Compound & Space group & Case & Theory & Remark & top zone-centre optical mode [cm-1] & experimental value \\
\hline
monoclinic SbAlB$_{2}$P$_{4}$ & Pm, monoclinic & - & PET-OMat-S (machine-learned potential) & without LO-TO splitting & 639 & - \\
cubic NiAgAl$_{2}$ & Fm-3m, cubic & - & HSE12s & without LO-TO splitting & 273 & - \\
rhombohedral ordered AlP$_{0.6}$As$_{0.4}$ & R3m, rhombohedral & +2.4% biaxial strain in the (0001) plane & DFT (PBEsol) & without LO-TO splitting & 448 & - \\
hexagonal Pt$_{2}$AsTe & P-6m2, hexagonal & - & MACE-MPA-0 (machine-learned potential) & without LO-TO splitting & 164 & - \\
Ag2GaAlSe4 & I-42m & - & DFT (PBEsol) & without LO-TO splitting & 356 & - \\
tetragonal CoAg$_{7}$ & I4/mmm, tetragonal & - & DFT (PBEsol) & not the ground state; without LO-TO splitting & 194 & - \\
Y2PdGa & P4/mmm & - & DFT (PBEsol) & without LO-TO splitting & 178 & - \\
CdI2-type PtO$_{2}$ & - & - & LDA+U & doubtful: it relaxed to a cell whose proportions differ from the given one's by over 8%; without LO-TO splitting & 579 & highest zone-centre phonon 560 cm⁻¹ (α, Eg, highest of Raman-active modes only, Raman scattering) \\
tetragonal HfAg$_{2}$ & P4/nmm, tetragonal & at 5 GPa & DFT (PBEsol) & without LO-TO splitting & 184 & - \\
orthorhombic Rb$_{2}$AuI & Cmcm, orthorhombic & - & r2SCAN meta-GGA & without LO-TO splitting & 100 & - \\
Sc3Ru2Cu & Cmmm & - & DFT (PBEsol) & without LO-TO splitting & 266 & - \\
Zr2Fe2Al & Immm & +1.5% uniaxial strain along [100] & r2SCAN meta-GGA & without LO-TO splitting & 329 & - \\
LiZn2ScSe4 & I-42m & on the lattice of LiZn2GaSe4 & HISS & without LO-TO splitting & 406 & - \\
hexagonal NbAs$_{2}$ & P6$_{4}$22, hexagonal & - & r2SCAN meta-GGA & without LO-TO splitting & 196 & NbAs2 (monoclinic, C2/m): highest zone-centre phonon 300 cm⁻¹ (single crystal, 10 K, polarized Raman scattering) \\
cubic MgNiCuSn & F-43m, cubic & - & r2SCAN meta-GGA & without LO-TO splitting & 267 & - \\
orthorhombic Zr$_{2}$Ni$_{2}$Sn & Cmmm, orthorhombic & - & HISS & without LO-TO splitting & 256 & - \\
monoclinic MgZn$_{2}$CdTe$_{4}$ & Pm, monoclinic & - & r2SCAN meta-GGA & without LO-TO splitting & 260 & - \\
monoclinic ZrTaTi$_{2}$Si$_{4}$ & Pm, monoclinic & - & PET-OMAD-S (machine-learned potential) & without LO-TO splitting & 440 & - \\
rhombohedral CaRhCl$_{6}$ & R-3m, rhombohedral & - & DFT (PBEsol) & without LO-TO splitting & 334 & - \\
orthorhombic Ca$_{2}$Pt$_{2}$Sn & Immm, orthorhombic & - & DFT (PBEsol) & without LO-TO splitting & 205 & - \\
Mg3HgTe4 & P-43m & at 8 GPa & HSE06 hybrid DFT & without LO-TO splitting & 323 & - \\
CaFeCoP2 & I-4m2 & on the lattice of BaFeCoP2 & HSE06 hybrid DFT & without LO-TO splitting & 391 & - \\
orthorhombic Ba$_{4}$SiGeO$_{8}$ & Pmn2$_{1}$, orthorhombic & at 4 GPa & r2SCAN meta-GGA & without LO-TO splitting & 932 & - \\
BeZnS2 & P3m1 & - & MACE-MPA-0 (machine-learned potential) & without LO-TO splitting & 517 & - \\